Calculated properties

InGaSe2 (P63mc), two-dimensional structure, 2-layer stack by optB88-vdW -> calculated energy band gap 1.00 eV
body-centered cubic W by AM05 -> N(E) within ~0.4 eV of EF 0.476 states/eV per atom
Pt3SSe5 (P31m), two-dimensional structure, 2-layer stack by PBE+D3(BJ) (remark: doubtful) -> E_vac − E_CBM 4.74 eV
LaSi(100) (Cmcm), 6.9 Å slab by r²SCAN (remark: doubtful: it includes the strain energy of another functional's geometry) -> surface formation energy 1.32 J/m^2
Zn2STe(11-20) (P3m1), 6.1 Å slab by HSE03 -> calculated direct band gap 2.961 eV
Ti6C5N (C2/m) by r²SCAN (remark: doubtful: it includes the strain energy of another functional's geometry) -> formation enthalpy -1.21 eV atom⁻¹
Rb4IrAuC4 (P-3m1) by PET-MAD-S 1.6 (machine-learned potential) -> formation enthalpy 0.03 eV atom⁻¹
Nb2CN (Pmm2), V_N (q = 0) center, 32-atom host supercell by GGA-PBEsol -> N(E) within ~0.4 eV of EF 0.496 states/eV per atom
Ni3Cu2Al5 (P4/mmm) by r²SCAN -> N(E) within ~0.2 eV of EF 0.262 states/eV per atom
WC-type NbN(11-20), 10.3 Å slab by r2SCAN+rVV10 (remark: doubtful: it includes the strain energy of another functional's geometry) -> surface formation energy 3.55 J/m^2
Si3GeCSn (Cm) by GGA-PBE (remark: doubtful: the cell and its end members may not have kept one structure) -> E_mix (ref. Si3Ge2Sn and Si3C2Sn, both Cm) 55.91 meV per atom
Lu2Al2GeSi(100) (Imm2), 4.0 Å slab by GGA-PBEsol -> mean nearest-neighbour distance 2.616 Å, z_max − z_min of the slab's atomic positions 2.730 Å, shortest nearest-neighbor distance 2.427 Å
Pb2SnSiCl12 (C2) by PBE+D3(BJ) (remark: doubtful: the cell and its end members may not have kept one structure) -> E_mix (ref. PbSiCl6 and PbSnCl6, both P312) -0.072 meV per atom
geikielite (MgTiO3) (R-3), (0001) facet, 13.9 Å slab by PBE+U -> E_vac − E_CBM 1.63 eV
wurtzite SiGe(11-20) (P63mc), 5.9 Å layer with hydrogen surface passivation by r²SCAN -> surface formation energy with respect to the bulk and H2 molecules 0.237 J/m^2
FeCo3 (P4/mmm), V_Fe (q = 0) center, 32-atom cell, Co-rich growth conditions by GGA-PBEsol -> defect formation energy 2.11 eV
Cs2O(11-20) (R-3m), 6.4 Å slab by GGA-PBE -> calculated direct band gap 0.640 eV; vs measured: bulk Cs2O (R-3m): smallest direct gap = 2.2 eV (powder, 4.2 K, optical absorption)
In4As3Sb (P-43m) by r²SCAN -> modulus of rigidity (Hill average) 25.76 GPa, VRH Young's modulus 66.48 GPa, C11 75.76 GPa, C12 41.41 GPa, C44 33.80 GPa, Poisson's ratio (Voigt–Reuss–Hill average) 0.290
GeSiO4(010) (Cc), 8.9 Å slab by GGA-PBE -> calculated energy band gap 1.38 eV
PbBr2 (P-3m1), sheet, 1 layer by rev-vdW-DF2 -> mean nearest-neighbour distance 3.058 Å, thickness d from the bottommost to the topmost atom 3.407 Å, lattice parameter along the a axis 4.398 Å
In2GaNSb2(100) (I-4m2), 8.2 Å slab by PBE+D3 -> N(E) within ~0.2 eV of EF 0.173 states/eV per atom
ringwoodite (Mg2SiO4) by GGA-PBEsol -> lattice parameter along the a axis 8.098 Å, ρ_calc 3.519 g cm⁻³, mean nearest-neighbour distance 1.791 Å, average distance between Si and its 4 nearest neighbours 1.680 Å; vs measured: a = 8.065 Å (γ, spinel type (ringwoodite), single crystal), density = 3.559 g/cm³ (ringwoodite (γ), single crystal)
TiHfCN (Pm) by r²SCAN -> lattice parameter along the a axis 6.310 Å, lattice parameter b 4.419 Å, unit-cell parameter c 7.042 Å, lattice angle β of the conventional cell 116.3 °
YCl (R-3m), sheet, 2 layers by DFT-LDA -> N(E) within ~0.2 eV of EF 1.754 states/eV per atom
SnGa4Se7 (Pc), V_Ga (q = 0) center (site 3 of 4), 24-atom supercell, elemental reference states by GGA-PBEsol -> defect formation energy 2.73 eV
tetragonal SnF2(001), 10.3 Å slab by GGA-PBE -> E_vac − E_CBM 2.50 eV
ilmenite-type ZnSiO3 (R-3) by SevenNet-0 (machine-learned potential) -> compression modulus 180 GPa; vs measured: bulk modulus = 216 GPa (ilmenite, static compression XRD)
AgSn2(111) (Fm-3m), 7.9 Å slab by GGA-PBE -> mean nearest-neighbour distance 2.888 Å, z_max − z_min of the slab's atomic positions 5.726 Å, shortest nearest-neighbor distance 2.851 Å
r-BN (R3m), two-dimensional structure, 3-layer stack by r2SCAN+rVV10 (remark: doubtful) -> E_vac − E_CBM 1.03 eV; vs measured: BN (cubic, F-43m): electron affinity = -0.3 eV
SrCa3O4(11-20) (R-3m), 5.2 Å slab by SevenNet-l3i5 (machine-learned potential) -> surface formation energy 1.49 J/m^2
W3Mo2Si10(001) (C2/m), 14.8 Å slab by r²SCAN -> E_vac − EF 5.09 eV
Nb2WCN2(11-20) (P3m1), 8.8 Å slab by r²SCAN (remark: doubtful: it includes the strain energy of another functional's geometry) -> surface formation energy 3.33 J/m^2